hexagonal NiIn [P6₃/mmc, hexagonal]
functional: HSE06 hybrid DFT
computed band gap: 0.00 eV

tetragonal CuGaSiSe₄ [I4̄, tetragonal]
functional: r2SCAN+D3(BJ)
computed band gap: 1.88 eV

tetragonal cadmium gallate [P4̄2m, tetragonal], +2.4% biaxial strain in the (001) plane, other dimensions held
functional: r2SCAN0
computed band gap: 3.99 eV
expt.: unstrained CdGa2O4 (Fd-3m): band gap = 3.5 eV (powder, diffuse reflectance)

trigonal ZrMoS₂Te₂ [P3m1, trigonal]
functional: rVV10
computed band gap: 0.00 eV

SrCa5O6 [C2/m], -1.5% biaxial strain in the (001) plane
functional: r2SCAN+D4
computed band gap: 4.07 eV

orthorhombic SrGeO₂ [Pmmn, orthorhombic]
functional: HSE06 hybrid DFT
computed band gap: 2.90 eV

scheelite lutetium orthovanadate, at 10 GPa
functional: DFT-LDA
computed band gap: 2.49 eV
expt.: LuVO4 (I41/amd) at ambient pressure: band gap = 3.79 eV (normal-incidence reflectance maximum)

pyrite-type SiN₂, -2.4% biaxial strain in the (001) plane
functional: HSE06 hybrid DFT
computed band gap: 6.98 eV

rhombohedral RbLi₂As [R3m, rhombohedral]
functional: LC-ωPBE
computed band gap: 4.78 eV

Na3MoO3F3 [R3]
functional: r2SCAN+D3(BJ)-ATM
computed band gap: 4.43 eV

Ag2CdSiTe4 [I-42m]
functional: PBE0
computed band gap: 1.67 eV

trigonal CdGa₂HfO₆ [P3̄m1, trigonal]
functional: M06-HF
computed band gap: 9.96 eV

cubic K₂NbAsO₆ [Fm3̄m, cubic]
functional: GW (G0W0 from r2SCAN)
computed band gap: 3.66 eV

tetragonal zircon bismuth vanadate, +1.6% biaxial strain in the (001) plane
functional: HSE06 hybrid DFT
computed band gap: 3.91 eV

monoclinic InGa₂Al₂P₃Sb₂ [Cm, monoclinic]
functional: HSE06 hybrid DFT
computed band gap: 0.72 eV

scheelite-type hafnium silicate [I4₁/a, tetragonal], -2.4% biaxial strain in the (110) plane
functional: HSE12s
computed band gap: 6.99 eV
expt.: unstrained HfSiO4 (amorphous): band gap = 6.0 eV

Cd6SSe4Te [P3m1]
functional: r2SCAN+rVV10
computed band gap: 0.42 eV

indium nitride
functional: CAM-B3LYP
computed band gap: 3.47 eV
expt.: band gap = 0.7 eV (photoluminescence)

monoclinic Zr₂W [C2/m, monoclinic], on the lattice of Ti2W
functional: DFT-LDA
computed band gap: 0.00 eV

CdSn3O4 [Pmm2]
functional: CAM-B3LYP
computed band gap: 2.40 eV

hexagonal ordered Si₀.₅Sn₀.₅ [P6₃mc, hexagonal], -1% biaxial strain in the (0001) plane
functional: r2SCANh
computed band gap: 1.08 eV

InGa2AlSb2As2 [Amm2]
functional: r2SCAN-L
computed band gap: 0.15 eV

tetragonal CoPt₄Ni [P4/mmm, tetragonal], +2.25% uniaxial strain along [100]
functional: GGA-PBEsol
computed band gap: 0.00 eV

orthorhombic NbVMo₄ [Cmmm, orthorhombic]
functional: HSE06 hybrid DFT
computed band gap: 0.00 eV

monoclinic Ba₂ZrTiO₆ [C2/m, monoclinic], on the lattice of Sr2ZrTiO6
functional: revPBE0
computed band gap: 4.82 eV
expt.: unstrained Ba2ZrTiO6 (alloy, Pm-3m): band gap = 3.3 eV (diffuse reflectance)

aluminum nitride, -1.5% biaxial strain in the (11-20) plane
functional: WC
computed band gap: 4.27 eV
expt.: unstrained AlN (wurtzite, P63mc): band gap = 6.2 eV (298 K)

monoclinic HfZr₂S₂Se₂Te₂ [Cm, monoclinic]
functional: optB88-vdW
computed band gap: 0.00 eV

orthorhombic Mo₂PtAg [Pmm2, orthorhombic]
functional: BEEF-vdW
computed band gap: 0.00 eV

orthorhombic CoNi₄ [Immm, orthorhombic]
functional: HISS
remark: doubtful: the cell isn't fully relaxed
computed band gap: 0.00 eV

monoclinic Ca₂AlGaNb₂O₁₀ [C2, monoclinic]
functional: HSE06 hybrid DFT
computed band gap: 4.66 eV

rhombohedral CdZn₄S₂Te₃ [R3m, rhombohedral], +1.6% biaxial strain in the (10-10) plane, other dimensions held
functional: GGA-PBEsol
computed band gap: 0.28 eV

monoclinic HfZrSe₂Te₂ [C2/m, monoclinic]
functional: r2SCAN+rVV10
computed band gap: 0.00 eV